We ran PBEsol on WCo [P-6m2] and found that its bulk modulus is 284 GPa.
When an atomically thin sheet of ordered Hf₀.₅Zr₀.₅S₂ (uniaxially strained by +1.6% along a shortest lattice vector) is calculated with PBEsol, the electron effective mass is 0.39 m_0.
We ran WC on ordered AlAs₀.₅Sb₀.₅ [P-4m2] and found that its calculated minimum direct band gap is 0.643 eV.
When titanium nitride (-0.5% [001] uniaxial strain) is calculated with LDA (remark: without LO-TO splitting), the ω_max(Γ) is 568 cm-1.
We ran PBEsol on Ta₂Ag [I4/mcm] and found that its density of states within about 0.2 eV of the Fermi energy is 0.778 states/eV per atom.
When corundum-type Mg₄Ta₂O₉ (under biaxial strain of +3% in the (11-20) plane, other dimensions fixed) is calculated with rSCAN, the calculated minimum direct band gap is 4.731 eV.
We ran LDA on Pt8Bi2Te [P4/mmm] and found that its density of states within about 0.4 eV of the Fermi energy is 0.432 states/eV per atom.
When WB4 [Immm] (+1.5% biaxial strain in the (001) plane) is calculated with PBEsol, the density of states within about 0.2 eV of the Fermi energy is 0.085 states/eV per atom, the elastic strain energy is 7.775 meV per atom and the average in-plane stress (tensile positive) is 9.508 GPa.
When Ruddlesden-Popper barium orthoplumbate (at 15 gigapascals) is calculated with PBE, the a is 4.181 Å, the cell parameter along the c axis is 13.01 Å, the ρ_calc is 7.970 g cm⁻³, the mean distance to the closest neighbouring atom is 2.213 Å, the shortest center-to-vertex distance in the O coordination polyhedron is 2.091 Å and the first-shell O bond distance (max.) is 2.147 Å. When Ba2PbO4 (I4/mmm) at ambient pressure is measured, a = 4.296, c = 13.229 Å (diffraction). When Ba2PbO4 (tetragonal, I4/mmm) at ambient pressure is measured, the density is 7.34 g/cm³.
When Pb2ScNbO6 [Amm2] is calculated with PBEsol, the ΔHf is -2.35 eV per atom.
When hawleyite (cadmium sulfide) ((001) plane strained biaxially by -0.5%) is calculated with Stillinger-Weber (force field), the elastic strain energy is 0.468 meV per atom and the average in-plane stress (tensile positive) is -0.608 GPa.
We ran optB88-vdW on SnPSe₃ [C2/m] and found that its calculated minimum direct band gap is 0.498 eV. In the lab, SnPSe3 (Pc) shows a band gap of 2.0 eV (77 K).
When SiGe [Pmma] (+1.2% biaxial strain in the (100) plane) is calculated with PET-MAD-S 1.6 (machine-learned potential) (remark: without LO-TO splitting), the ω_max(Γ) is 475 cm-1. Experiment gives Si0.5Ge0.5 (diamond-type random alloy, Fd-3m) a highest zone-centre phonon of 490 cm⁻¹ (film, 300 K, Raman scattering).
We ran PBE on CGeSi₁₄ [P-42m] and found that its ρ_calc is 2.599 g cm⁻³, its mean distance to the closest neighbouring atom is 2.239 Å, its a is 5.350 Å, its cell parameter along the c axis is 10.66 Å and its avg. NN distance at the C site (4 neighbors) is 2.008 Å.
We ran MACE-MPA-0 (machine-learned potential) on Ti₃MoCN₃ [Amm2] ((001) plane strained biaxially by -1%) and found that its mean atomic volume is 9.6 Å³/atom.
When rhombohedral perovskite lanthanum gallate is calculated with PBEsol, the mean atomic volume is 11.7 Å³/atom. Measurements on it find a volume of 11.91 Å³/atom (diffraction).
When ordered W₀.₁₂₅Mo₀.₈₇₅ [P2/m] ((100) plane strained biaxially by -2.4%) is calculated with EAM (force field), the elastic strain energy is 26.32 meV per atom and the average in-plane stress (tensile positive) is -11.33 GPa.
We ran AM05 on PtFeCo₃Ni₃ [P4mm] and found that its ΔHf is -0.04 eV per atom.
When GaAl₂As₃ [P3m1] is calculated with PET-MAD-S 1.6 (machine-learned potential), the Hill-averaged shear modulus GH is 39.92 GPa and the Young's modulus E in the Hill approximation is 100.0 GPa.
When SrPbSe₂ [R-3m] is calculated with PBEsol, the Debye temperature from elastic constants is 223.1 K.
We ran PBE+D3(BJ) on VPt₂Se₆ [P-3m1] and found that its net magnetic moment μ is 0.15 μB per atom.
We ran PBE on Y₂Si₃P₄O₃ [P-42₁m] and found that its calculated minimum direct band gap is 1.626 eV.
When magnesium phosphide [Ia-3] is calculated with HSE06, the calculated minimum direct band gap is 2.240 eV. Measurements on it find a band gap of 1.6 eV (approximate value).
When an atomically thin sheet of zirconium diselenide is calculated with PBEsol, the VBM depth below vacuum is 5.53 eV.
When HfZr₂TaN₄ [P4mm] is calculated with PBE, the ΔHf is -1.53 eV per atom.
When Al2TaNbO8 [Cm] is calculated with MACE-MPA-0 (machine-learned potential), the bulk modulus is 167 GPa.
We ran PBEsol on pyrite-type cobalt ditelluride and found that its density of states within about 0.4 eV of the Fermi energy is 0.674 states/eV per atom.
When KMnOF₃ [Pbam] is calculated with r2SCAN, the largest single-site spin moment (m_max) is 3.240 μ_B.
When cesium oxide [R-3m] is calculated with HSE06@PBE, the calculated band gap is 1.81 eV. Measurements on it find a band gap of 2.0 eV (approximate).
When Be₃MnAu₃Cd [R3] is calculated with PBEsol, the ρ_calc is 11.79 g cm⁻³, the mean distance to the closest neighbouring atom is 2.436 Å, the a is 7.091 Å, the cell parameter along the c axis is 7.624 Å and the avg. NN distance at the Cd site (10 neighbors) is 2.728 Å.
We ran PBE on CeAuSb₂ [P4/nmm] (remark: doubtful) and found that its density of states within about 0.2 eV of the Fermi energy is 1.112 states/eV per atom and its spin polarization near EF is 65.84 %.
We ran PBE0 on Ga2PSb [P-4m2] (on the lattice of In2PSb) (remark: doubtful: the run may have ended in a false, metastable or unconverged electronic or spin state) and found that its calculated band gap is 0.56 eV.